We ran SCAN on cubic PbTi2ZrO6 (space group Fm-3m, cubic) (at p = 8 GPa) (remark: doubtful: the run may have ended in a false, metastable or unconverged electronic or spin state) and found that its magnetization M is 0.00 μB/atom.
When cubic Cs2KMoCl6 (space group Fm-3m, cubic) is calculated with DFT (PBEsol), the magnetization M is 0.30 μB/atom.
We ran DFT (r2SCAN) on tetragonal CoCu3Al4 (space group P4/mmm, tetragonal) and found that its magnetization M is 0.09 μB/atom.
When unstrained Ni0.5Pt0.5 (alloy, Fm-3m) is measured, the saturation moment per atom is 0.22 μB (average moment per atom). When CuAu-type NiPt ([001]–[100] shear strain: +4.5%) is calculated with v2-sregTM, the magnetization M is 0.56 μB/atom.
When tetragonal Pt5NiZn4 (space group P4/mmm, tetragonal) is calculated with DFT (PBEsol), the magnetization M is 0.07 μB/atom.
When tetragonal Tl2MnSiS4 (space group I-42m, tetragonal) is calculated with DFT (r2SCAN), the magnetization M is 0.00 μB/atom.
When triclinic Zr2CrWTa4C8 (space group P-1, triclinic) (-1.5% (001) biaxial strain) is calculated with DFT (r2SCAN), the magnetization M is 0.13 μB/atom.
When monoclinic Fe3Pt2Ni (space group C2/m, monoclinic) (at p = 9 GPa) is calculated with HSE12s, the magnetization M is 1.90 μB/atom.
When Ir2Co3Rh (space group Pmm2) is calculated with DFT (r2SCAN) (remark: doubtful: two programs disagree under PBEsol), the magnetization M is 1.16 μB/atom.
We ran hybrid DFT (HSE06) on tetragonal Mn2SnAl (space group P4/mmm, tetragonal) and found that its magnetization M is 1.72 μB/atom.
When orthorhombic Fe4Pt2Au3 (space group Imm2, orthorhombic) is calculated with DFT (r2SCAN), the magnetization M is 1.47 μB/atom.
We ran DFT (r2SCAN) on tetragonal Ti2CoAl5 (space group P4/mmm, tetragonal) (at p = 1.5 GPa) and found that its magnetization M is 0.19 μB/atom.
When monoclinic Sn2MnSe3S3 (space group Cm, monoclinic) (under biaxial strain of +1.5% in the (001) plane, other dimensions fixed) is calculated with rVV10, the magnetization M is 0.33 μB/atom.
We ran optPBE-vdW on Co3AuNi4 (space group Cm) and found that its magnetization M is 0.92 μB/atom.
We ran DFT (PBEsol) on monoclinic CsVAs2O7 (space group C2, monoclinic) (+4.5% (010) biaxial strain) and found that its magnetization M is 0.18 μB/atom.
When ZrCuAl (space group Imma) (on the lattice of TiCuAl) is calculated with DFT (PBEsol), the magnetization M is 0.09 μB/atom.
When MnB4 (space group Pnnm) (+1% biaxial strain in the (100) plane) is calculated with MS0, the magnetization M is 0.13 μB/atom.
When LuFeC2 (space group P4/nmm) is calculated with AM05 (remark: doubtful: the result may owe much to the strain of another method's geometry), the magnetization M is 0.35 μB/atom.
When monoclinic RbCr5S8 (space group C2/m, monoclinic) (+0.5% (001) biaxial strain) is calculated with hybrid DFT (HSE06), the magnetization M is 1.07 μB/atom.
We ran WC on cubic RhNi7 (space group Fm-3m, cubic) and found that its magnetization M is 0.68 μB/atom.
Experimentally, unstrained UCuAs2 (P4/nmm) has a saturation moment per atom of 0.3175 μB (single crystal, magnetisation). We ran OFR2 on tetragonal UCuAs2 (space group P4/nmm, tetragonal) (+1.5% (001) biaxial strain) and found that its magnetization M is 0.55 μB/atom.
We ran DFT (r2SCAN) on Ti3Cu4 (space group I4/mmm) and found that its magnetization M is 0.07 μB/atom.
When tetragonal Sc4ZrFe5 (space group P4/mmm, tetragonal) is calculated with DFT (r2SCAN), the magnetization M is 0.73 μB/atom.
When mu-Nb6Co7 (space group R-3m) (+1% uniaxial strain along [0001]) is calculated with DFT (r2SCAN), the magnetization M is 0.67 μB/atom.